{"compound": "CdCl₂", "space_group": "No. 136", "method": "DFT-PBEsol", "theoretical minimum direct band gap [eV]": 2.440, "experiment": "CdCl2 (R-3m): band gap = 6.4 eV (single crystal, near-normal-incidence reflectance)"}
{"compound": "AlSnO3", "space_group": "P-31m", "method": "DFT-HSE06", "theoretical minimum direct band gap [eV]": 3.482}
{"compound": "YBiF₆", "space_group": "No. 225", "method": "GAM", "average high-frequency dielectric constant": 2.183, "isotropically averaged refractive index n(λ → ∞)": 1.477, "birefringence Δn (n_e − n_o)": 0.000}
{"compound": "BiSrKI₆", "space_group": "No. 149", "method": "DFT-PBEsol", "average electron effective mass [m₀]": 0.95}
{"compound": "TiNi4", "space_group": "I4/m", "method": "PBEsol+DMFT", "theoretical bandgap [eV]": 0.00}
{"compound": "SnPtSr", "space_group": "No. 129", "method": "DFT-PBEsol", "wavenumber of the lowest-lying optical phonon at the Brillouin zone centre (negative if imaginary) [cm^-1]": -32.30}
{"compound": "Al4NPBi2", "space_group": "Pm", "method": "MACE-MPA-0 (machine-learned potential)", "remark": "doubtful: it relaxed to a cell whose proportions differ from the given one's by over 8%", "wavenumber of the lowest-lying optical phonon at the Brillouin zone centre (negative if imaginary) [cm^-1]": 36.05}
{"compound": "Sn₂Ba", "space_group": "No. 74", "method": "DFT-HSE06", "mean atomic volume [Å3/atom]": 33.9, "experiment": "Sn2Ba (P-3m1): volume = 34.65 Å³/atom (293 K, diffraction)"}
{"compound": "BiAsO₄", "space_group": "No. 88", "method": "DFT-PBEsol", "mean atomic volume [Å3/atom]": 12.7, "experiment": "volume = 12.58 Å³/atom (diffraction)"}
{"compound": "SnAuNi₂", "space_group": "No. 225", "method": "PBEsol+DMFT", "largest long-lived d-shell local moment in the paramagnetic state [μB]": 0.062, "maximum equal-time d-shell moment [μB]": 0.946, "quasiparticle mass enhancement": 1.341}
{"compound": "GaAgCl₃Br", "space_group": "No. 1", "method": "HISS", "remark": "doubtful", "reciprocal of the direction-averaged inverse hole effective mass [m₀]": 5.027}
{"compound": "Mg₂SiTe₄", "space_group": "No. 121", "method": "DFT-PBEsol", "average electron effective mass [m₀]": 0.63}
{"compound": "WTa", "space_group": "No. 67", "method": "PET-OMat-S (machine-learned potential)", "mean atomic volume [Å3/atom]": 17.1}
{"compound": "Zn₂HgCdS₄", "space_group": "No. 160", "system": "-1.5% axial strain in the [112̄0] direction", "method": "DFT-PBEsol", "theoretical bandgap [eV]": 0.56}
{"compound": "Hf3Pd", "space_group": "P4/mmm", "method": "HSE12s", "remark": "without LO-TO splitting", "maximum zone-center phonon frequency (no LO-TO splitting) [cm^-1]": 147}
{"compound": "Na₂KP", "space_group": "No. 160", "method": "DFT-PBEsol", "C44 [GPa]": 4.84, "ν_VRH": 0.246, "v_L (polycrystal) [km s⁻¹]": 4.147, "S-wave velocity of the polycrystalline material [km s⁻¹]": 2.408, "Θ_D (elastic) [K]": 257.3}